First-principles data

Within DFT (r2SCAN), ordered Cs₀.₅Rb₀.₅SrCl₃ [Amm2] (+0.5% equibiaxial strain in (001)) is found to have an E_strain of 0.104 meV per atom and a ⟨σ_∥⟩ (tension positive) of 0.133 GPa.
Within DFT (PBEsol), Ti₂TaNi₂PdGe₃ [Amm2] is found to have a unit-cell parameter a of 3.709 Å, a b-axis lattice constant of 10.73 Å, a c-axis length of 6.424 Å, a crystal density of 9.332 g cm⁻³, a mean NN distance of 2.452 Å and a min. Ta–1NN distance of 2.579 Å.
Within PBE+U, the potassium strontium vanadium oxide KSr₃V₄O₁₂ [P2] is found to have a unit-cell parameter a of 5.512 Å, a b-axis lattice constant of 7.837 Å, a c-axis length of 5.531 Å and an angle between the a and c axes of the conventional cell of 90.00 degrees.
Within DFT (PBE), cadmium gallate spinel is found to have a cell volume per atom of 12.0 Å^3/atom.
Within MEAM (force field), the Fe-Co compound Fe₂Co [Fmmm] (-1.5% equibiaxial strain in (010)) is found to have an E_strain of 6.805 meV per atom and a ⟨σ_∥⟩ (tension positive) of -6.529 GPa.
zinc-blende silicon carbide (-1.2% strain applied along the [001] axis) was studied in DFT (PBEsol), where its harmonic average of the effective mass of holes over crystal directions equals 0.548 m_e, its E_strain equals 1.478 meV per atom and its σ (uniaxial, tension positive) equals -3.732 GPa. Experiment gives unstrained SiC (3C, F-43m) a hole mass of 0.45 m_e.
Within DFT (PBEsol), the Ti-Nb-Al compound TiNbAl₂ [Cmmm] (remark: without LO-TO splitting) is found to have a highest-frequency Γ mode without LO–TO splitting of 344 cm^-1.
strontium stannate (SrSnO₃) [Pm3̄m] (external pressure of 20 GPa) was studied in DFT (PBEsol) (remark: doubtful), where its harmonic average of the effective mass of holes over crystal directions equals 0.915 m_e.
Within DFT (PBEsol), the barium lead tin oxide BaPbSn₂O₆ [I4mm] is found to have a crystal density of 8.084 g cm⁻³, a mean NN distance of 2.179 Å, a unit-cell parameter a of 5.814 Å, a c-axis length of 8.238 Å and an average Sn-site bond length (5 nearest neighbors) of 2.055 Å.
Within DFT (PBEsol), the Ti-W-Al compound TiWAl₄ [Amm2] (-1% strain applied along the [001] axis) is found to have a unit-cell parameter a of 4.044 Å, a b-axis lattice constant of 3.827 Å, a c-axis length of 11.74 Å, a crystal density of 6.209 g cm⁻³, a mean NN distance of 2.665 Å and a min. Ti–1NN distance of 2.693 Å.
Within DFT (r2SCAN), the aluminum gallium nitride Al₅GaN₆ [P31m] is found to have a lowest zone-center optical phonon frequency (negative if imaginary) of 212.8 cm^-1, a mean electronic dielectric constant ε_∞ of 4.382, a n_∞ (orientational average) of 2.093 and a linear birefringence (e-ray index minus o-ray index) of 0.043.
Within DFT (PBE), wurtzite gallium phosphide (remark: doubtful) is found to have a mean electronic dielectric constant ε_∞ of 10.44. In the lab, GaP (F-43m) shows an electronic permittivity of 9.084 (single crystal).
the aluminum scandium tantalum oxide AlScTa₂O₈ [P2] (external pressure of 12 GPa) was studied in PBE0, where its calculated bandgap equals 6.22 eV.
rock-salt YAs [Fm-3m] was studied in DFT (r2SCAN), where its bulk elastic modulus equals 82 GPa.
cubic strontium titanate [Pm3̄m] (-1% strain applied along the [110] axis) was studied in rigid-ion Morse (force field), where its lowest zone-center optical phonon frequency (negative if imaginary) equals 167.8 cm^-1.
Zr₄Nb₂CN₅ [Pm] ((100) plane strained biaxially by +2%, remaining dimensions unchanged) was studied in DFT (PBEsol), where its mean NN distance equals 2.249 Å, its min. Nb–1NN distance equals 2.220 Å and its distance from niobium to the furthest atom in its first coordination sphere equals 2.311 Å.
the lead tin sulfide PbSnS₂ [R3̄m] was studied in DFT (PBE), where its crystal density equals 6.216 g cm⁻³, its mean NN distance equals 2.948 Å, its unit-cell parameter a equals 4.192 Å, its c-axis length equals 20.54 Å and its average S-site bond length (6 nearest neighbors) equals 2.965 Å. Measurements on PbSnS2 (teallite, Pnma) find a density of 6.57 g/cm³ (calculated from X-ray cell).
Within PET-OMat-S (machine-learned potential), the Pt-Al compound Pt₃Al [Pm3̄m] is found to have a relative energy vs. the P4/mbm polymorph of 7.96 meV per atom.
Within MACE-MPA-0 (machine-learned potential), the Fe-Co compound Fe₇Co [Im3̄m] (-1% strain applied along the [110] axis) is found to have a cell volume per atom of 11.8 Å^3/atom.
Within DFT (PBEsol), the lithium calcium nitride Li₄CaN₂ [I4₁/amd] (-1.2% equibiaxial strain in (001)) is found to have a cell volume per atom of 12.4 Å^3/atom.
Within DFT (PBEsol), YTaO4 [P-4m2] is found to have a cell volume per atom of 11.2 Å^3/atom. Measurements on YTaO4 (P2/c) find a volume of 12.25 Å³/atom (diffraction).
Within BLYP, the potassium lead copper chloride K₂PbCuCl₆ [Fm3̄m] (remark: doubtful) is found to have a near-Fermi-level density of states (DOS, window half-width ≈ 0.2 eV) of 0.199 states/eV per atom.
Within CHGNet 0.3.0+D3(BJ) (machine-learned potential), W3MoS8 [P-6m2] (-4.5% biaxial strain in the (0001) plane, other dimensions held) is found to have an E_strain of 57.36 meV per atom and a ⟨σ_∥⟩ (tension positive) of -11.70 GPa.
Within SevenNet-0 (machine-learned potential), Ni3AgIn2 [I4mm] is found to have a formation energy from the elements of 0.02 eV atom⁻¹.
Within DFT-LDA, ZrSi₂O₆ [C222] (-1.2% equibiaxial strain in (001)) is found to have a cell volume per atom of 16.8 Å^3/atom.
the Pt-Ag-Pb compound PtAgPb [Imma] was studied in PET-OMAD-S (machine-learned potential) (remark: doubtful: it relaxed to a cell whose proportions differ from the given one's by over 8%; without LO-TO splitting), where its highest-frequency Γ mode without LO–TO splitting equals 221 cm^-1.
Ge₁₁Si [Cm] (+1% equibiaxial strain in (010)) was studied in PET-OMAD-S (machine-learned potential), where its E_strain equals 1.975 meV per atom and its ⟨σ_∥⟩ (tension positive) equals 1.388 GPa.
the Au-Cu-Sn compound AuCuSn₂ [R3] was studied in PET-OMAD-S (machine-learned potential), where its bulk elastic modulus equals 85 GPa.
Within DFT-LDA, Zr₃Si₃N₈ [R3] is found to have a m_e* of 1.06 m_e.
Within SCAN, tungsten disulfide (WS₂) [Pa3̄] is found to have a near-Fermi-level density of states (DOS, window half-width ≈ 0.4 eV) of 1.001 states/eV per atom.
NiWO4 [P2/c] (spins alternating (001) planes) was studied in DFT (PBEsol), where its magnetic moment equals 0.00 Bohr magnetons per atom.
CdSnSbBi [R3m] (+1.5% equibiaxial strain in (0001)) was studied in DFT (PBEsol), where its calculated bandgap equals 0.00 eV.